Computed values

Compound	Space group	System	Functional	Remark	Maximum zone-center phonon frequency (no LO-TO splitting) [cm^-1]	experimental value
SrAu4In	F-43m	-	PET-OMat-S (machine-learned potential)	without LO-TO splitting	173	-
orthorhombic cadmium stannate	-	biaxially strained by +1.2% in the (100) plane	HSE06	without LO-TO splitting	622	-
Pb2Be4S3Se3	P3m1	-	PET-MAD-S 1.6 (machine-learned potential)	without LO-TO splitting	541	-
SrP3	C2/m	-	r²SCAN	without LO-TO splitting	455	-
GaAl3N3P	Amm2	-	LDA	without LO-TO splitting	604	-
PNO2F6	C2/m	at 3 GPa	HSE06+D3	without LO-TO splitting	2603	-
WSCl4 (tungsten thiotetrachloride)	P-1	pressurized to 2 GPa	PET-MAD-S 1.6+D3(BJ) (machine-learned potential)	without LO-TO splitting	575	-
Hf2SnSe6	P-3m1	biaxially strained by +0.5% in the (0001) plane	PET-MAD-S 1.6+D3(BJ) (machine-learned potential)	without LO-TO splitting	266	-
Cd8Al	I4/mmm	-	SevenNet-l3i5 (machine-learned potential)	without LO-TO splitting	118	-
K3AgZn2Se4	Cm	-	PET-MAD-S 1.6 (machine-learned potential)	without LO-TO splitting	238	-
KGaS3	Cmc2_1	-	GGA-PBEsol	without LO-TO splitting	448	-
KNbO3	Amm2	+2.4% biaxial strain in the (001) plane, other dimensions held	GGA-PBEsol	without LO-TO splitting	570	unstrained KNbO3 (orthorhombic perovskite, Amm2): highest zone-centre phonon 600 cm⁻¹ (ceramic, 300 K, Raman)
Sn5GeSi3C	Cm	-	GGA-PBEsol	without LO-TO splitting	542	-
ScCuSe2	Pnma	-	GGA-PBEsol	without LO-TO splitting	287	-
Mg6CdZnS8	P4/mmm	-	GGA-PBEsol	without LO-TO splitting	311	-
W2AuPd3	Pmm2	-	HSE03	without LO-TO splitting	216	-